Calculations on SrFe<sub>2</sub>O<sub>4</sub> (Pmna, No. 53) with r²SCAN+U yield a largest local moment of 3.64 Bohr magnetons, a magnetization of 0.00 T and an energy of the lowest non-ferromagnetic order relative to the ferromagnetic state of -295 meV per magnetic atom. With r²SCAN+rVV10, we obtain for AgHg2O2Cl (P6222) a mass per unit volume of 8.13 g/cc, an energy above the convex hull of competing phases of 50 meV/atom and a cohesive energy E<sub>c</sub> of 2.42 eV per atom. With G₀W₀@r²SCAN, we obtain for Ca2MnWO6 (#146) a spin-conserving E<sub>g</sub>^dir (G0W0/r²SCAN) of 3.08 eV, a spin splitting of the conduction band edge (r2SCAN+G0W0) of 0.00 eV, a fundamental gap from single-shot GW on top of r²SCAN of 3.01 eV and a spin splitting ΔE<sub>VBM</sub> (G₀W₀/r²SCAN) of 0.00 eV. With DFT (r2SCAN), we obtain for KOsO<sub>3</sub> (R-3m, No. 166) a largest local moment of 1.01 Bohr magnetons. Calculations on La4Ga9Ge (Amm2) with DFT-PBEsol yield a total magnetic moment per atom of 0.0 μ_B/atom. With DFT (r2SCAN), we obtain for RhIr3B4 (P63/mmc) a volume per atom of 10 Å^3/atom. Calculations on La<sub>3</sub>Mn<sub>2</sub>N<sub>5</sub> (Immm, No. 71) with r²SCAN linear response, Monte Carlo yield a Néel temperature from linear-response theory of 408 K. With DFT (r2SCAN), we obtain for PrRhTe (I4<sub>1</sub>md, No. 109) a formation energy of -1.2 eV per atom. Calculations on perovskite CaCoH<sub>3</sub> with DFT-PBE yield a largest local moment of 1.10 Bohr magnetons, a magnetization of 0.00 T and an energy of the lowest non-ferromagnetic order relative to the ferromagnetic state of -103 meV per magnetic atom. With r²SCAN+rVV10, we obtain for CdVAsO<sub>6</sub> (Cm, No. 8) a shear elastic modulus of 49 GPa and an elastic modulus of 121 GPa. With r²SCAN+rVV10, we obtain for Rb<sub>2</sub>SnI (I-42m, No. 121) (remark: the crystal is unstable) an energy required to liberate iodine as a solid of 3.19 eV per I atom. Calculations on AlN<sub>2</sub>Cl<sub>3</sub> (P6<sub>3</sub>mc, No. 186) with r²SCAN+D4 yield a volume per atom of 25 Å^3/atom. Calculations on LiLuO<sub>2</sub> (P3m1, No. 156) with DFT (r2SCAN) yield a formation energy of -3.1 eV per atom. With DFT-PBE, we obtain for Na<sub>2</sub>MnSnS<sub>4</sub> (P2/m, No. 10) a largest local moment of 4.07 Bohr magnetons, a magnetization of 0.00 T, a magnitude of the spin polarisation P at the Fermi energy of 0.0 % and an energy of the lowest non-ferromagnetic order relative to the ferromagnetic state of -4 meV per magnetic atom. With DFT (r2SCAN), we obtain for Zr4NiAg (I422) a volume per atom of 20 Å^3/atom. Calculations on ordered Sc<sub>2</sub>I<sub>1.5</sub>Cl<sub>1.5</sub> (Cm, No. 8) with hybrid DFT (HSE06) yield a calculated E<sub>g</sub> (direct) of 1.07 eV. Calculations on ScMnCo<sub>2</sub>Si<sub>2</sub> (Pmn2<sub>1</sub>, No. 31) with DFT (r2SCAN) yield a total magnetic moment per atom of 0.7 μ_B/atom. Calculations on RuVO<sub>2</sub>F<sub>6</sub> (P1, No. 1) with r²SCAN+U yield a volume per atom of 14 Å^3/atom. Calculations on cadmium telluride (CdTe) (P4/nmm, No. 129) with DFT-PBE yield a volume per atom of 36 Å^3/atom. In experiments on CdTe (F-43m), the volume is 34.01 Å³/atom (diffraction). With DFT (r2SCAN), we obtain for BeCN<sub>2</sub> (Cmc2<sub>1</sub>, No. 36) (without spin polarization) a mass per unit volume of 2.70 g/cc and a cohesive energy E<sub>c</sub> of 5.84 eV per atom. With DFT (r2SCAN), we obtain for Sr<sub>3</sub>La<sub>2</sub>Sn<sub>3</sub> (Cmcm, No. 63) a total magnetic moment per atom of 0.0 μ_B/atom. Calculations on FeTiTe (F-43m) with r²SCAN+rVV10 yield a volume per atom of 16 Å^3/atom. With DFT (r2SCAN), we obtain for CsAgHfF<sub>6</sub> (P3m1, No. 156) a mass per unit volume of 5.51 g/cc and a cohesive energy E<sub>c</sub> of 4.87 eV per atom. Calculations on BaCu<sub>2</sub>O<sub>3</sub> (P4<sub>1</sub>2<sub>1</sub>2, No. 92) with DFT (r2SCAN) yield a volume per atom of 14 Å^3/atom. With DFT-PBEsol, we obtain for CuHCl2F (Pnma) a volume per atom of 16 Å^3/atom. Calculations on FeTiN<sub>2</sub> (R-3m, No. 166) with r²SCAN+rVV10 yield a formation energy of -1.1 eV per atom. With DFT (r2SCAN), we obtain for MnCo<sub>4</sub>P (Cmcm, No. 63) an energy above the convex hull of competing phases of 112 meV/atom and a DOS(E<sub>F</sub>) of 0.58 per eV per atom. Calculations on Al2VO4(PO4) (C2) with r²SCAN+U yield a shear elastic modulus of 21.2 GPa and an elastic modulus of 32 GPa. With DFT (r2SCAN), we obtain for iron dioxide (FeO<sub>2</sub>) (I-42d, No. 122) a spin polarisation of the current along its most favourable direction of 0.0 %, a max. AM spin splitting of 0.10 eV and an altermagnetic (AM) stabilisation energy ΔE = min(E<sub>non</sub>-AM) − min(E<sub>AM</sub>) of 101.5 meV per magnetic atom. Calculations on BaYCuSe<sub>3</sub> (Cmcm, No. 63) with r²SCAN+rVV10 yield a reaction energy for release of solid selenium of 1.24 eV per Se atom and a weight loss as selenium in the first decomposition step of 7.5 %. Calculations on triclinic K<sub>2</sub>Mo<sub>4</sub>O<sub>13</sub> with DFT (r2SCAN) yield a volume per atom of 15 Å^3/atom. Experiment gives K2Mo4O13 (P-1) a volume of 14.75 Å³/atom (diffraction). With DFT (r2SCAN), we obtain for Eu<sub>3</sub>Al<sub>2</sub>P<sub>4</sub> (C2/c, No. 15) a formation energy of -1.2 eV per atom.